| Crystal | Symmetry | Case | Theory | Remark | Result | experiment |
|---|---|---|---|---|---|---|
| NiCu | R-3m | neutral Cu monovacancy, 36-atom cell | r²SCAN | - | average DOS within approximately ±0.4 eV of the Fermi level 0.790 states/eV per atom; spin polarization near EF -60.81 %; total spin moment ms of the cell 11.91 μ_B; maximum local spin moment 0.773 μ_B | - |
| Ba2SrS3 | - | (100)-oriented film, about 11 Å thick ({110} on the underlying cubic axes) | HISS | - | theoretical energy gap 3.01 eV | - |
| Li4NpO5 | I4/m | neutral Li interstitial, 30-atom cell | r²SCAN | doubtful | theoretical largest spacing between adjacent energy levels near the Fermi level 0.965 eV | - |
| Ta2WAl(110) surface | P4/mmm | 9.4 Å film | r2SCAN+SOC | - | average DOS within approximately ±0.2 eV of the Fermi level 0.684 states/eV per atom | - |
| Nb3Sb2Te5 | I-43m | Sn at the Sb position, 1 in 8 | optB86b-vdW | doubtful | total spin moment ms of the cell 0.488 μ_B; maximum local spin moment 0.065 μ_B | - |
| In6GaP3As4 | R3m | Si at the As position (site 4 of 4), 1 in 16 | r²SCAN | - | substitutional energy 1.73 eV | - |
| vanadyl molybdate | P4/n | - | BEEF-vdW | doubtful | formation enthalpy -2.20 eV atom⁻¹ | - |
| Nb2Te | C2/m | (110) surface, 10.2 Å film | SevenNet-l3i5 (machine-learned potential) | - | surface formation energy 0.89 J/m² | - |
| Zr3Te | P4/mmm | (110) surface, 7.8 Å film | r²SCAN | - | average DOS within approximately ±0.2 eV of the Fermi level 1.112 states/eV per atom | - |
| SrAgIn | P-62m | (10-10) surface, 20.2 Å film | r²SCAN | - | average DOS within approximately ±0.2 eV of the Fermi level 0.557 states/eV per atom | - |
| Sr2N2Cl | C2/c | neutral N monovacancy, 30-atom cell, from the pure elements | HSE | doubtful: it includes the strain energy of another functional's geometry | defect formation energy 0.26 eV | - |
| BaZnP(110) surface | C2/m | 11.7 Å film | GGA-PBEsol | - | ionisation energy 2.70 eV | - |
| EuMg2Si2 | Fmmm | - | GGA-PBEsol | - | lattice constant a 6.069 Å; cell length b 6.073 Å; lattice constant c 11.27 Å; density 4.104 g/cm³; average distance from each atom to its closest neighbor 2.676 Å; average distance from Si to its 5 nearest neighbors 2.632 Å | - |
| NaSrAs | F-43m | (110) surface, 7.6 Å film | optB88-vdW | - | CBM depth below vacuum 3.19 eV | - |
| NaCd4P3(11-20) surface | R-3m | 4.3 Å film | sX-LDA | - | theoretical energy gap 0.87 eV | NaCd4P3 (R-3m): band gap = 1.0 eV (nanostructure, diffuse reflectance) |
| Ga3AlN2As2 | Cm | (010) surface, 5.3 Å film | r²SCAN | - | surface formation energy 0.42 J/m² | - |
| LaVNiP2(100) surface | I-4m2 | 5.7 Å film | GGA-PBEsol | - | total magnetic moment per atom 0.34 μ_B/atom | - |
| MnNiCu2 | I4/mmm | vanadium at the Mn position, 1 in 9 | r²SCAN | - | average DOS within approximately ±0.4 eV of the Fermi level 0.459 states/eV per atom; spin polarization near EF 0.11 %; total spin moment ms of the cell 35.62 μ_B; maximum local spin moment 3.838 μ_B | - |
| Sr2Cu6As5 | I4/mmm | - | TASK | - | theoretical energy gap 0.00 eV | - |
| AlBN2 | R3m | (11-20) surface, 4.3 Å film | LAK | - | CBM depth below vacuum 3.30 eV | - |
| Mg4CuZn | - | (100)-oriented film, about 13 Å thick, with In for the outermost Mg | r²SCAN | - | theoretical energy gap 0.00 eV | - |
| NaSr4B3N6 | Im-3m | neutral N monovacancy, 28-atom cell | HSE | - | theoretical largest spacing between adjacent energy levels near the Fermi level 3.118 eV; theoretical energy of the lowest unoccupied state relative to the highest occupied state 0.000 eV; total spin moment ms of the cell 1 μ_B; maximum local spin moment 0.111 μ_B | - |
| potassium zirconium fluoride | C2/c | - | GGA-PBEsol | - | theoretical energy gap 5.83 eV | - |
| Ta4CoIr3Ge4 | Pm | - | PET-OMat-S (machine-learned potential) | - | formation enthalpy -0.43 eV atom⁻¹ | - |